DFT results

Task: estimate the r2SCAN result for Nb5 Si2 (P2_1/m).
Answer: magnetic moment 0.00 μB per atom

Q: What does r²SCAN+U give for Bi6 Fe4 O15 (P1)?
A: The bulk modulus is 61 GPa.

Q: What does r²SCAN+rVV10 give for Au2 Ba4 Bi1 Sb1 (P4/mmm)?
A: The shear modulus is 18 GPa and the Young's modulus is 47 GPa.

Task: estimate the r2SCAN result for Mo5 Si2 (I4_1/amd).
Answer: volume 15.1 Å³ per atom

Q: What does r2SCAN give for BaFe2O3 (I41/amd)?
A: The shear modulus is 24 GPa and the Young's modulus is 67 GPa.

Q: What does r²SCAN+U give for Ir1 Mn1 O4 (Cmmm)?
A: The density is 8.42 g/cm³ and the states at Fermi level is 0.209 per eV per atom.

Q: What does r²SCAN+rVV10 give for Cr2 Mg2 S5 (C2/m)?
A: The formation energy is -1.32 eV per atom.

Q: What does r2SCAN give for boron (C2) (spin polarisation off)?
A: The density is 2.53 g/cm³, the cohesive energy is 5.80 eV/atom and the states at Fermi level is 0.122 per eV per atom.
Measurements on B (amorphous) find a density of 2.37 g/cm³ (293 K). Measurements on B (phase not stated) find a cohesive energy of 590 kJ/mol (standard atomisation enthalpy).

Q: What does r2SCAN give for Cr1 Ni1 Si2 (R3)?
A: The formation energy is -0.29 eV per atom.

Q: What does r2SCAN give for Fe1 Ge3 Ni2 (Pnma)?
A: The bulk modulus is 136 GPa.

Task: estimate the r2SCAN result for Fe5 Mn4 (P2_1/m).
Answer: magnetic moment 0.00 μB per atom

Q: What does PBEsol give for Sc2Mn3Ru (P63/mmc) (remark: the magnetic order is undecided)?
A: The largest atomic moment is 0.82 μB, the magnetisation is 0.11 T, the size of the spin polarisation at Fermi level is 5 % and the lead of parallel spins over the best other order is -4 meV per magnetic atom.

Q: What does HSE06 give for CsEuYF7 (Cm)?
A: The computed least direct gap is 5.08 eV.

Q: What does r2SCAN give for Cu1 La3 O5 (P-1)?
A: The volume is 16.9 Å³ per atom.

Q: What does r²SCAN+rVV10 give for Mg2HfAs (P4/nmm)?
A: The magnetic moment is 0.00 μB per atom.

Q: What does r2SCAN give for B1 Ru2 V1 (P-1)?
A: The magnetic moment is 0.00 μB per atom.

Q: What does r2SCAN give for Ca1 Ga2 Ge1 N4 (I-42m) (spin polarisation off)?
A: The computed band gap is 1.98 eV.

Q: What does derived from DFT (r²SCAN) give for H11 N30 Re1 Si18 (P1)?
A: The band gap of the r2SCAN run from which G0W0 starts is 2.96 eV.

Q: What does r2SCAN give for N2 Ta1 Zn1 (R-3m)?
A: The density is 9.11 g/cm³, the energy above competing phases is 97 meV/atom, the cohesive energy is 5.55 eV/atom and the states at Fermi level is 0.08 per eV per atom.

Q: What does HSE06 give for In1 O4 Os1 (P2/c)?
A: The computed band gap is 2.14 eV.

Task: estimate the r2SCAN result for Ni9 Pt1 (P4/mmm).
Answer: formation energy 0.01 eV per atom
Experiment gives Pt0.1Ni0.9 (alloy, Fm-3m) a formation enthalpy of -2.72 kJ/mol (298 K, solid solution, from solid Pt and Ni).

Q: What does r²SCAN+U+rVV10 give for C6 Mn3 N8 S3 (P-6)?
A: The volume is 14.6 Å³ per atom.

Task: estimate the HSE06 result for BaPdAl2O5 (Cmcm).
Answer: volume 14.3 Å³ per atom

Q: What does r2SCAN give for the Mg1 O8 Pd1 W2 (201) surface (P4_2/mmc) (remark: perhaps lowered by a distortion)?
A: The surface energy is 0.56 J/m².

Task: estimate the r2SCAN result for Ca2Fe2(CO3)5 (P1).
Answer: largest atomic moment 3.85 μB, magnetisation 0.00 T and lead of parallel spins over the best other order -24 meV per magnetic atom

Task: estimate the r²SCAN+U result for Fe1 Mo1 Na2 O4 (P2/m).
Answer: volume 11.2 Å³ per atom

Q: What does r²SCAN+U give for Co1 Ga1 Ge1 O5 (Cc)?
A: The density is 6.25 g/cm³ and the energy above competing phases is 49 meV/atom.

Q: What does r²SCAN+rVV10 give for diindium triselenide (R3m)?
A: The formation energy is -0.68 eV per atom.
As measured, it has a formation enthalpy of -275.8 kJ/mol (recommended value from an assessment of experiments).

Q: What does HSE06 give for bismuth(III) telluride (Immm) (remark: without spin-orbit coupling)?
A: The computed band gap is 0.24 eV.
In experiments on Bi2Te3 (phase not stated), the band gap is 0.15 eV (approximate value).

Task: estimate the r²SCAN+rVV10 result for As1 K1 Mg1 (P4/nmm).
Answer: magnetic moment 0.00 μB per atom

Q: What does r2SCAN give for Mn1 O1 Ti3 (Pm-3m)?
A: The magnetic moment is 0.37 μB per atom.

Q: What does r²SCANh give for MgBe2H6 (C2/c)?
A: The computed band gap is 5.98 eV.